DFT results

As measured, TeO2 (P41212) has a volume of 14.66 Å³/atom (diffraction). TeO2 [Pnma, no. 62] was studied in DFT-r2SCAN, where its V/N equals 15 Å3/atom.

Within DFT-r2SCAN, RbTlCa6Nb16O32 [P1, no. 1] is found to have a formation energy per atom of -2.8 eV/atom.

a (100)-oriented B1 ScSe surface was studied in DFT-r2SCAN, where its non-dissociative H2 adsorption energy with the r2SCAN functional equals -0.13 eV.

Within r2SCAN+rVV10, Cs3RbPtTe [Pmn2_1, no. 31] is found to have a compression modulus of 15 GPa.

Within DFT-r2SCAN, CoPt2Zn [P4/mmm, no. 123] is found to have a V/N of 14 Å3/atom.

Within DFT-r2SCAN, NiCuSb2 [Pnnm] is found to have a shear modulus of 43 GPa and a modulus of elasticity in tension of 113 GPa.

Within DFT-r2SCAN, a (010)-oriented ZrIr2Pd2 surface [Cmmm, no. 65] is found to have an electron work function of 4.3 eV.

Within DFT-r2SCAN, ScInS2 [C2/c, no. 15] is found to have a calculated energy gap of 1.2 eV.

Th7ZrN8H8 [F-43m, no. 216] was studied in DFT-r2SCAN, where its formation energy per atom equals -1.4 eV/atom.

CuOsO4 [Cmmm, no. 65] was studied in DFT-HSE06, where its V/N equals 11 Å3/atom.

Li2NbNi5Sb2 [I4/mmm, no. 139] was studied in DFT-r2SCAN, where its shear modulus equals 27 GPa and its modulus of elasticity in tension equals 71 GPa.

Within DFT-r2SCAN, SmNi4Sn2 [I4/mcm, no. 140] is found to have a formation energy per atom of -0.4 eV/atom.

Within DFT-HSE06, TlSbO3 [Fd-3m, no. 227] is found to have a calculated min. direct gap of 1.38 eV and a calculated band gap in the presence of spin-orbit coupling of 0.66 eV.

CaY4AgAlBi [Ima2, no. 46] was studied in DFT-r2SCAN, where its formation energy per atom equals -0.5 eV/atom.

a (101)-oriented LiAgBeSiS4 surface [I-4, no. 82] was studied in DFT-r2SCAN, where its surface energy per unit area equals 0.5 J m⁻².

Within a learned potential, on slabs that it relaxed and DFT didn't, NiAs-type MgTe is found to have a mean surface energy γ of the equilibrium morphology (slabs relaxed by ML force field, not by DFT) of 0.55 J m⁻², a fractional contribution of the dominant facet family to the Wulff surface area, using MLFF-relaxed rather than DFT-relaxed slabs of 37 %, an equilibrium morphology flatness from MLFF-optimised slabs without DFT re-optimisation of 1.1, an elongation of the Wulff construction from slabs optimized with a machine learning interatomic potential but not with DFT of 1 and a Wulff particle sphericity Ψ (surface slabs relaxed by a machine-learning force field, not DFT) of 0.96.